According to HSE06+D3(BJ), Si3GeTe4I4 [P1] (remark: doubtful: it includes the strain energy of another functional's geometry) has an energy of mixing ΔE_mix (reference states: SiTeI and GeTeI, both in space group C2/m) of 0.942 meV/atom.
At the HSE06 hybrid DFT level, LiFeF6 [R-3] (strained +5.4% in shear between [0001] and [11-20]) shows a largest on-site spin moment of 2.594 μ_B, an E_strain of 1.766 meV/atom and a shearing stress (τ) of 0.863 GPa.
According to SCAN+rVV10, Pb2TiNbO6 [P4/mmm] has a cell volume per atom of 12.7 Å³ per atom.
At the AM05 level, TaRuFe4 [F-43m] shows a DOS near E_F (about ±0.2 eV) of 1.303 states/eV per atom, a spin polarization near the Fermi level of -3.47 % and a largest on-site spin moment of 1.459 μ_B.
According to DFT (PBEsol), Na3VO8 [I-42m] has a maximum zone-centre vibrational frequency of the computational cell of 952.0 cm-1.
According to PET-OMAD-S (machine-learned potential), MgSnN2 [I-42d] (remark: without LO-TO splitting) has a highest-frequency Γ mode without LO–TO splitting of 631 cm-1.
According to r2SCAN+D3(BJ), NaPVO4 [I-4] (on the lattice of NaBVO4) (remark: doubtful: the run may have ended in a false, metastable or unconverged electronic or spin state) has a calculated bandgap of 0.00 eV.
According to GFN1-xTB (tight binding), Al4PAs2Sb [I-42m] has a VRH shear modulus G of 28.86 GPa, a Young's modulus (Voigt–Reuss–Hill average) of 76.13 GPa, a stiffness matrix element C11 of 94.17 GPa, a stiffness matrix element C12 of 57.51 GPa, a stiffness matrix element C13 of 58.68 GPa and a stiffness matrix element C33 of 93.05 GPa.
At the HSE03 level, MoNiAl2 [Fm-3m] (+3% biaxial strain in the (001) plane) shows a calculated bandgap of 0.00 eV.
According to DFT (PBEsol), CsK2I3 [P-3m1] (remark: without LO-TO splitting) has a highest-frequency Γ mode without LO–TO splitting of 123 cm-1.
According to DFT-LDA, SiO2 [I-42d] (uniaxial [110] strain of +3%) has a calculated smallest valence-to-conduction band gap at the same k-point of 5.597 eV. As measured, unstrained SiO2 (P42/mnm) has an optical gap of 8.75 eV (single crystal, 290 K, optical absorption threshold).
At the LDA+U level, EuAl2GaSi [I4mm] shows a DOS near E_F (about ±0.2 eV) of 0.462 states/eV per atom, a spin polarization near the Fermi level of 0.00 % and a largest on-site spin moment of 6.734 μ_B.
According to MACE-MPA-0 (machine-learned potential), MgLa3Y2 [P4/mmm] has a compression modulus of 32 GPa.
According to HSE06 hybrid DFT, Ge3Si5 [R3m] (uniaxial [0001] strain of +0.8%) has a calculated smallest valence-to-conduction band gap at the same k-point of 1.537 eV, an E_strain of 0.751 meV/atom and a σ (uniaxial, tension positive) of 1.425 GPa.
According to WC, Ni2AuCd [P4/mmm] (-0.5% uniaxial strain along [100]) has a calculated bandgap of 0.00 eV.
At the DFT (PBEsol) level, TaVNbRu [P4mm] shows a stiffness matrix element C13 of 158.6 GPa, a stiffness matrix element C33 of 361.3 GPa, a stiffness matrix element C44 of 83.13 GPa, a Poisson's ratio from the Hill-averaged bulk and shear moduli of 0.336, a longitudinal sound velocity v_l (polycrystalline) of 5.452 km s⁻¹ and a transverse sound velocity v_t of the polycrystalline aggregate of 2.712 km s⁻¹.